DFT results

When LiBH4 (#62) is calculated with r2SCANh, the calculated Eg is 8.34 eV.
In the lab, LiMnPO4 (Pnma) shows a refractive index of 1.669 (lithiophilite, olivine type, at 589 nm, least principal value, natural mineral) and a size of the birefringence of 0.014 (lithiophilite, at 589 nm, approximate maximum birefringence). We ran PBE+U on olivine LiMnPO4 (remark: of the electrons alone, at long wavelengths) and found that its optical index n is 1.72 and its Δn is 0.0198.
When AlN (P63mc) is measured, the shear modulus is 131 GPa, the Young's modulus is 350 GPa (typical value), the Poisson's ratio is 0.239 (wurtzite), the C11 is 410 GPa (wurtzite, 300 K), the C12 is 149 GPa (wurtzite, 298 K) and the C13 is 100 GPa. We ran r2SCAN+rVV10 on AlN and found that its shear modulus (isotropic average) is 132 GPa, its Young's modulus of a randomly oriented polycrystal is 328 GPa, its orientation-averaged Poisson's ratio is 0.242, its elastic constant C11 is 410 GPa, its elastic constant C12 is 141 GPa and its elastic constant C13 is 108 GPa.
In experiments on Na2Ga2GeS6 (Fdd2), a = 12.405, b = 22.73, c = 7.274 Å (single crystal, 293 K, single-crystal X-ray diffraction, on the paper's own axes). We ran B3LYP on Na2Ga2GeS6 (Fdd2) and found that its lattice parameter along the a axis is 12.673 Å, its length of lattice vector b is 23.347 Å and its lattice constant c is 7.506 Å.
When Cu3CdTi4O12 (#204) is calculated with PBEsol, the ε_inf is 11.8.
We ran RPBE on KOs2O6 (Fd-3m) and found that its Os spin magnetic moment ms is 0.00 Bohr magnetons.
As measured, CuSe3Br (Pmna) has a volume of 24.80 Å³/atom (diffraction). When CuSe3Br (Pmna) is calculated with B3LYP, the atomic volume is 29.9 Å3/atom.
When epsilon-TeI4 is calculated with r2SCAN0, the calculated smallest valence-to-conduction band separation at the same k-point is 3.35 eV.